Simulation summary

SrSi4O9 in P-6c2 by HSE06 -> calculated least direct gap 6.57 eV, density 3.42 g/cm³, energy above competing phases 49 meV/atom
chalcopyrite beryllium silicon nitride, temperature: 300, bands: hse06, carriers: holes, doping: 19 by strained cells' levels (r2SCAN, without spin-orbit coupling) -> holes' deformation potential 2.1 eV
monoclinic Be2Nb2O7 in C2/c, no. 15 by HSE06 -> calculated band gap 3.17 eV
tetragonal Ba2SrWO6 in I4/m, no. 87 by HSE06 -> magnetic moment 0.00 μB/atom
cubic Ti3Pd2CdO in Fd-3m, no. 227 by r2SCAN -> volume 14.7 Å³/atom
monoclinic MgHf5N6 in C2/m, no. 12 by r2SCAN -> shear modulus 180 GPa, Young's modulus 440 GPa
trigonal titanium dioxide (TiO2) in P-31m, no. 162 by HSE06 -> calculated band gap 3.50 eV [expt.: TiO2 (phase not stated): band gap 3.2 eV (bulk)]
Ba3Cu26O16 in R32 by r2SCAN+U -> formation energy -0.86 eV/atom
Cu9Sc5Se12 in P2 by HSE06 -> calculated band gap 1.02 eV
tetragonal ordered Mg0.5Hg0.5Te in I-42d, no. 122, temperature: 300, mass of: Hg, mass: 107.9 by Boltzmann equation in r2SCAN+rVV10, with Hg's mass set to 107.9 -> share of the lattice thermal conductivity that is tunnelling between modes at 300 K by the Boltzmann equation in r2SCAN, with one element's mass changed 9.00 %, share of the heat-carrying phonons' scattering that is by four-phonon collisions at 300 K by the Boltzmann equation in r2SCAN, with one element's mass changed 37.0 %, free path beyond which half of the heat is carried at 300 K by the Boltzmann equation in r2SCAN, with one element's mass changed 33.1 nm, lattice thermal conductivity along a at 300 K by the Boltzmann equation in r2SCAN, with one element's mass changed 1.00 W/(m K), lattice thermal conductivity along b at 300 K by the Boltzmann equation in r2SCAN, with one element's mass changed 1.00 W/(m K), lattice thermal conductivity along c at 300 K by the Boltzmann equation in r2SCAN, with one element's mass changed 0.97 W/(m K)
AlBP2 in I-42d by r2SCAN+rVV10 -> volume 15.6 Å³/atom
rhombohedral ordered In0.5Ga1.5O3 in R3, no. 146, carriers: electrons by PBEsol, with HSE06's band energies -> acoustic phonons' share of the electrons' resistance, to the nearest 5% 10 %, electrons' density-of-states mass on HSE06's bands 0.24 mₑ
SrPtAl4Ge2 in P4/mmm, (001) surface by r2SCAN -> surface energy 0.53 J/m2
c-boron nitride, temperature: 300 by Boltzmann equation in r2SCAN -> mean lattice thermal conductivity in r2SCAN at 300 K 849.7 W/(m K), lattice thermal conductivity in its worst direction at 300 K by the Boltzmann equation in r2SCAN 849.73 W/(m K), ratio of the best direction's lattice thermal conductivity to the worst's at 300 K by the Boltzmann equation in r2SCAN 1.00, mean width of the phonons, as a share of their frequency, at 300 K by the Boltzmann equation in r2SCAN 0.04 %, share of the lattice thermal conductivity that is tunnelling between modes at 300 K by the Boltzmann equation in r2SCAN 0.14 % [expt.: thermal conductivity 760 W/(m K) (cubic, 300 K)]
orthorhombic NaTlBi4 in Pmmm, no. 47 by r2SCAN -> width of the hyperbolic range of photon energy 0.00 eV, chroma C* 1, lightness L* 87, redness a* 1, yellowness b* 0.0, least plasma energy over polarisations 4.20 eV
cubic LiGe3Te4 in Pm-3m, no. 221 by r2SCAN+rVV10 -> magnetic moment 0.00 μB/atom
monoclinic ordered AgInTe0.5S1.5 in C2, no. 5 by HSE06 -> calculated least direct gap 1.32 eV
triclinic BiZrO4 in P-1, no. 2 by r2SCAN -> lattice thermal conductivity along a at 300 K by the Boltzmann equation in r2SCAN 2.50 W/(m K), lattice thermal conductivity along b at 300 K by the Boltzmann equation in r2SCAN 2.34 W/(m K), lattice thermal conductivity along c at 300 K by the Boltzmann equation in r2SCAN 2.19 W/(m K), free path beyond which half of the heat is carried at 300 K by the Boltzmann equation in r2SCAN 20.7 nm, mean lattice thermal conductivity with one isotope of each element at 300 K by the Boltzmann equation in r2SCAN 2.35 W/(m K), share of the heat-carrying phonons' scattering that is by four-phonon collisions at 300 K by the Boltzmann equation in r2SCAN 7.5 %
tetragonal Th4GeTeSe2 in P4/mmm, no. 123, (001) slab by r2SCAN+rVV10 -> surface energy 0.89 J/m2
orthorhombic MgAlBO4 in Imma, no. 74 by r2SCAN -> volume 7.9 Å³/atom [expt.: MgAlBO4 (Pnma): volume 8.66 Å³/atom (diffraction)]
ZrSiO4 in I41/amd, temperature: 300 by Boltzmann equation in r2SCAN -> mean lattice thermal conductivity at 300 K by the Boltzmann equation in r2SCAN 21.52 W/(m K), lattice thermal conductivity in r2SCAN at 300 K in the worst direction 20.2 W/(m K), ratio of the best direction's lattice thermal conductivity to the worst's at 300 K by the Boltzmann equation in r2SCAN 1.20, mean width of the phonons, as a share of their frequency, at 300 K by the Boltzmann equation in r2SCAN 0.89 %, share of the lattice thermal conductivity that is tunnelling between modes at 300 K by the Boltzmann equation in r2SCAN 1.68 % [expt.: thermal conductivity 5.1 W/(m K) (zircon, 298 K)]
tetragonal disilicon carbide (Si2C) in P42/ncm, no. 138, temperature: 900, bands: hse06, carriers: holes, doping: 19 by r2SCAN's bands fitted to HSE06's (with spin-orbit coupling) -> band gap of the bands used, in HSE06 with spin-orbit coupling 1.68 eV
monoclinic NdY2Ta3O12 in C2/c, no. 15 by r2SCAN (remark: 4f levels left out) -> calculated band gap 4.65 eV
CsSi8H in P21/m by r2SCAN -> volume 21.5 Å³/atom